{"formula": "In₂Cd₂Se₅", "sg": "R3m, rhombohedral", "xc": "r2SCAN+U+rVV10", "shear modulus [GPa]": 15, "Young's modulus [GPa]": 42}
{"formula": "Ca3GeS4", "sg": "Pmn21", "xc": "HSE06", "computed direct band gap [eV]": 1.69, "computed band gap with SOC [eV]": 1.68, "crystal density [g/cm3]": 2.89, "energy relative to competing phases [meV per atom]": 34}
{"formula": "Tb₂BaO₄", "sg": "Pnma, orthorhombic", "xc": "HSE06", "remark": "4f levels left out", "computed band gap [eV]": 4.72}
{"formula": "Ca2Y3Ge3", "sg": "P63/mcm", "case": "(11-22) surface", "xc": "r2SCAN", "surface energy per unit area [J m-2]": 0.97}
{"formula": "Co2Ni2Zn", "sg": "I4/mmm", "xc": "r2SCAN", "maximum magnetic moment on an individual atom [Bohr magnetons]": 1.99, "magnetic polarization J [T]": 0.00, "absolute spin polarisation at the Fermi level [%]": 0.00, "energy advantage of parallel spin alignment over the best alternative arrangement [meV per magnetic atom]": -8}
{"formula": "MgSr₃Ge₅O₁₄", "sg": "P321, trigonal", "xc": "HSE06", "computed direct band gap [eV]": 4.92, "computed band gap with SOC [eV]": 4.84}
{"formula": "1T-HfSe2", "sg": "P-3m1", "case": "start: r²SCAN", "xc": "G0W0@r2SCAN", "minimum direct G0W0 band gap (r2SCAN starting point) [eV]": 2.59, "r2SCAN-based G0W0 direct–fundamental gap difference [eV]": 1.03, "observed": "smallest direct gap = 2.02 eV (1T, reflectivity)"}
{"formula": "Ti₆O₁₁", "sg": "C2/m, monoclinic", "xc": "r2SCAN", "shear modulus [GPa]": 59, "Young's modulus [GPa]": 157}